Ge3ZrSn2O9 (Cmmm) by DFT (PBEsol) -> average volume per atom 13.5 Å^3/atom
C15 TaBe2, at 9 GPa by PET-OMAD-S (machine-learned potential) -> wavenumber of the lowest-lying optical phonon at the Brillouin zone centre (negative if imaginary) 173.0 cm-1
ordered Mg0.5Cd0.5Se0.75Te0.25 (P3m1), +2.4% biaxial strain in the (0001) plane by DFT (PBE) -> average volume per atom 30.9 Å^3/atom
TiCs4GeCl12 (R-3m) by PET-OMat-S (machine-learned potential) -> average volume per atom 33.0 Å^3/atom
NbWS2Se2 (P3m1), -3% biaxial strain in the (0001) plane by PBE+D3(BJ) -> average volume per atom 18.3 Å^3/atom
ordered Sn0.5Ge0.5Si2N4 (Pm) by DFT (PBEsol) -> average volume per atom 11.7 Å^3/atom
GeSb2Se2Te2, sheet by DFT (r2SCAN) (remark: doubtful) -> IP 5.24 eV
Mo2W (Fmmm) by RPBE -> average DOS within approximately ±0.2 eV of the Fermi level 0.545 states/eV per atom, mean carrier speed at the Fermi energy 7.560 10⁵ m/s
SnTiPb2O6 (P4/mmm) by DFT (PBEsol) -> average volume per atom 12.8 Å^3/atom
ordered Zr0.25Ti0.75O2 (Cmmm), -0.8% biaxial strain in the (010) plane by vdW-DF (remark: doubtful) -> electron effective mass 1.03 m0
Pb2Co3Fe3C2 (Pmmm), +0.5% biaxial strain in the (100) plane by SevenNet-0 (machine-learned potential) -> E(ε) − E(0) 0.388 meV per atom, average in-plane stress (σxx + σyy)/2 (tensile > 0) 1.011 GPa
Sn2Mn3V3 (Pm), at 2.5 GPa by DFT (PBEsol) -> maximum distance from V to its first-shell neighbors 3.093 Å, ΔV/V0 -1.749 %
CsLaNi4As4 (C2/m) by MACE-MPA-0 (machine-learned potential) (remark: without LO-TO splitting) -> maximum zone-center phonon frequency (no LO-TO splitting) 231 cm-1
α-Bi by DFT (r2SCAN) (remark: doubtful) -> average DOS within approximately ±0.4 eV of the Fermi level 0.133 states/eV per atom
hexagonal LiO, -0.75% biaxial strain in the (0001) plane by PET-OMat-S (machine-learned potential) -> average volume per atom 8.1 Å^3/atom; vs measured: unstrained LiO (P63/mmc): volume = 8.47 Å³/atom (diffraction)
zinc-blende Si0.5Ge0.5 by MS2 -> average volume per atom 21.4 Å^3/atom
Co5Fe3 (Pmm2), -1.5% uniaxial strain along [001] by DFT (PBE) -> average DOS within approximately ±0.2 eV of the Fermi level 0.879 states/eV per atom, electron spin polarization in an energy window around EF -65.05 %, largest local spin magnetic moment μ_spin 2.735 Bohr magnetons, E(ε) − E(0) 2.170 meV per atom, σ (uniaxial, tension positive) -3.776 GPa
Ge2BiSb3S8 (Cm) by rev-vdW-DF2 -> average volume per atom 23.3 Å^3/atom
ordered In0.25Ga0.75N (P3m1), -3% uniaxial strain along [0001] by DFT (PBEsol) -> average transverse strain 0.772 %
La2SSe2 (P-6m2), -2.4% biaxial strain in the (10-10) plane by DFT (PBE) -> average volume per atom 34.3 Å^3/atom
Fe2P-type Pd2Si, -2% biaxial strain in the (0001) plane by DFT-LDA -> average volume per atom 13.5 Å^3/atom; vs measured: unstrained Pd2Si (P-62m): volume = 13.94 Å³/atom (diffraction)
AlN (P6_3/mmc), -0.75% uniaxial strain along [11-20] by DFT (PBE) -> wavenumber of the lowest-lying optical phonon at the Brillouin zone centre (negative if imaginary) 180.3 cm-1
Pb2SeTe (Cm) by DFT (PBE) -> average volume per atom 33.0 Å^3/atom
AlMn3 (Fm-3m) by DFT (PBE) (remark: not the ground state) -> average DOS within approximately ±0.2 eV of the Fermi level 1.344 states/eV per atom, mean carrier speed at the Fermi energy 1.505 10⁵ m/s, electron spin polarization in an energy window around EF 19.08 %, largest local spin magnetic moment μ_spin 1.052 Bohr magnetons